First-principles data

Calculations on AlTaO<sub>4</sub> [P-4m2, #115] with PET-OMat-S+D3(BJ) (machine-learned potential) yield a volume per atom of 9.9 A^3/atom. As measured, AlTaO4 (C2/m) has a volume of 11.73 Å³/atom (diffraction).
With CHGNet 0.3.0 (machine-learned potential), we obtain for TaW<sub>3</sub>Mo<sub>2</sub> [Cm, #8] (-1% uniaxial strain along [010]) a volume per atom of 16.3 A^3/atom.
Calculations on BaSrHf2O6 [P4/mmm] with PBEsol yield a volume per atom of 14.2 A^3/atom.
Calculations on FeSi-type OsSi with PET-OMat-S (machine-learned potential) yield a volume per atom of 13.8 A^3/atom. When OsSi (P213) is measured, the volume is 13.22 Å³/atom (diffraction).
Calculations on Rh<sub>5</sub>Ni [P-6m2, #187] with PBEsol yield a volume per atom of 13.1 A^3/atom.
Calculations on cubic ZnS (+1% uniaxial strain along [111]) with revPBE+D3(BJ) yield a volume per atom of 19.2 A^3/atom. When unstrained ZnS (F-43m) is measured, the volume is 20.51 Å³/atom (diffraction).
Calculations on ordered Sn<sub>0.5</sub>Ge<sub>0.5</sub> [P6<sub>3</sub>mc, #186] with MACE-MPA-0 (machine-learned potential) yield a volume per atom of 28.6 A^3/atom.
Calculations on high quartz (SiO<sub>2</sub>) (-1.2% biaxial strain in the (10-10) plane) with optB88-vdW yield a volume per atom of 13.9 A^3/atom. Experiment gives unstrained SiO2 (P6222) a volume of 13.23 Å³/atom (diffraction).
With PW91, we obtain for BaFCl [P4/nmm] a volume per atom of 24.0 A^3/atom. In the lab, it shows a volume of 23.56 Å³/atom (diffraction).
With PBE, we obtain for SnCdSSe [Pmm2, #25] a volume per atom of 32.1 A^3/atom.
With PBEsol, we obtain for ordered AlAs<sub>0.25</sub>Sb<sub>0.75</sub> [R3m, #160] a volume per atom of 27.7 A^3/atom.
With PBE, we obtain for ZrTa<sub>2</sub> [I4/mmm, #139] a volume per atom of 19.8 A^3/atom.
With PET-OMAD-S+D3(BJ) (machine-learned potential), we obtain for triclinic CaGe<sub>2</sub>O<sub>5</sub> (+1.5% uniaxial strain along [010]) a volume per atom of 11.2 A^3/atom. Experiment gives unstrained CaGe2O5 (P-1) a volume of 11.35 Å³/atom (diffraction).
With PBE, we obtain for Li2Fe3TeO8 [P63mc] (+4.5% biaxial strain in the (0001) plane) a volume per atom of 11.5 A^3/atom.
Calculations on BiBa2NbO6 [P4/mmm] with PBE yield a volume per atom of 16.2 A^3/atom.
Calculations on BaV<sub>2</sub>O<sub>5</sub> [C2, #5] with PBE+U yield a volume per atom of 12.8 A^3/atom.
With GFN1-xTB (tight binding), we obtain for Ga<sub>3</sub>ScO<sub>6</sub> [Cm, #8] (-2.4% biaxial strain in the (001) plane) a volume per atom of 10.4 A^3/atom.
Calculations on LiAg<sub>4</sub>Sb<sub>2</sub> [R-3m, #166] with PET-MAD-S 1.6 (machine-learned potential) yield a volume per atom of 20.4 A^3/atom.
With PBEsol, we obtain for Ru<sub>3</sub>Ni<sub>5</sub>Ge<sub>2</sub>Si<sub>2</sub> [P3m1, #156] a volume per atom of 11.9 A^3/atom.
With RPBE, we obtain for AgAl [Pmmn, #59] (+1.2% biaxial strain in the (010) plane) a volume per atom of 17.5 A^3/atom. As measured, unstrained AgAl (R-3m) has a volume of 17.18 Å³/atom (diffraction).
Calculations on Cd2SbBr [P3m1] with PBEsol yield a volume per atom of 34.1 A^3/atom.
With PET-MAD-S 1.6 (machine-learned potential), we obtain for AuIn<sub>4</sub> [Ccce, #68] (+1% biaxial strain in the (010) plane) a volume per atom of 24.7 A^3/atom.
Calculations on ordered Ga<sub>1.5</sub>Al<sub>0.5</sub>O<sub>3</sub> [Cm, #8] (-1% biaxial strain in the (001) plane) with GFN1-xTB (tight binding) yield a volume per atom of 10.9 A^3/atom.
Calculations on La<sub>5</sub>AlO<sub>9</sub> [P3m1, #156] with PBEsol yield a volume per atom of 15.2 A^3/atom.
Calculations on RuGe [Pm-3m, #221] with r2SCAN yield a volume per atom of 13.7 A^3/atom.
With PET-MAD-S 1.6 (machine-learned potential), we obtain for Ta<sub>3</sub>VO<sub>10</sub> [Pm, #6] (+1.5% biaxial strain in the (100) plane) a volume per atom of 13.6 A^3/atom.
Calculations on face-centered cubic Ti with PBE yield a volume per atom of 17.4 A^3/atom. In experiments on Ti (P63/mmc), the volume is 17.66 Å³/atom (diffraction).
Calculations on TiP [Fm-3m, #225] with PET-OMAD-S (machine-learned potential) yield a volume per atom of 15.0 A^3/atom.
Calculations on Li<sub>3</sub>Cd [Fm-3m, #225] with PBE yield a volume per atom of 18.3 A^3/atom.
Calculations on CoPd<sub>3</sub>Si<sub>8</sub> [R-3m, #166] with PET-OMat-S (machine-learned potential) (remark: doubtful: it relaxed to a cell whose proportions differ from the given one's by over 8%) yield a volume per atom of 15.3 A^3/atom.
Calculations on Ti<sub>2</sub>SnSiO<sub>8</sub> [Pmmm, #47] (at 16 GPa) with SevenNet-0 (machine-learned potential) yield a volume per atom of 10.0 A^3/atom.
With PET-OMat-S (machine-learned potential), we obtain for ZnGa2Te4 [Aem2] a volume per atom of 31.8 A^3/atom.